PBE gives the ordered InAs0.6Sb0.4 (100) surface in Imm2, #44 (6.8 Å slab) an ionisation energy of 4.78 eV.
r²SCAN predicts that the neutral Vac_Cu defect (8-fold site) in CaCu5-type YCu5 in P6/mmm, #191 (Cu-rich environment, 36 atoms per supercell) has a defect formation energy of 1.27 eV.
HSE06@PBE gives the AlN (10-10) surface (10.8 Å slab) a conduction band minimum below the vacuum level of 2.68 eV. In the lab, AlN (wurtzite, P63mc) shows an electron affinity of 1.9 eV (298 K).
PBEsol gives ordered K0.5Na0.5Ta0.5Nb0.5O3 in F-43m, #216 a ΔHf of -2.65 eV/atom.
r²SCAN predicts that a sheet of NbSeSI2 has an ionisation energy of 5.39 eV.
r²SCAN+D3(BJ)-ATM predicts that an ultrathin sheet of 1T-TiSe2 (2-layer) has a computed band gap of 0.00 eV. When TiSe2 (normal phase, 3 trilayers, P-3m1) is measured, the band gap is 0.04 eV (few layers, film, 3 layers, 300 K, ARPES lineshape fitting).
r²SCAN gives the neutral Ga_As defect (site 2 of 6) in In3GaAl2As6 in P3m1, #156 (36-atom cell, chemical potentials of the pure elements) a defect formation energy of 2.28 eV.
PBE predicts that the neutral Vac_S defect in PdSeS in Pca21, #29 (24-atom cell, chemical potentials of the pure elements) (remark: doubtful: it includes the strain energy of another functional's geometry) has a defect formation energy of 1.46 eV.
PET-MAD-S 1.6 (machine-learned potential) gives the Nb_Ti defect in Na2CuTiS4 in P-6m2, #187 (1 of 4 replaced) a substitution energy E_sub of 0.62 eV.
LDA gives InBP2 in R3m, #160 (remark: doubtful) a density of states N(E) averaged over approximately EF ± 0.4 eV of 0.098 states/eV per atom.
PW91 gives RuMo2IrSi8 in Cmmm (remark: doubtful: it includes the strain energy of another functional's geometry) a formation energy referenced to the Cmmm phases of RuMo3Si8 and RuIr3Si8 of 27.99 meV per atom.
MACE-MPA-0 (machine-learned potential) predicts that P substituting for Te (site 2 of 2) in mitrofanovite Pt3Te4 in R-3m (1 in 16) (remark: doubtful: it includes the strain energy of another functional's geometry) has a substitution energy E_sub of 0.57 eV.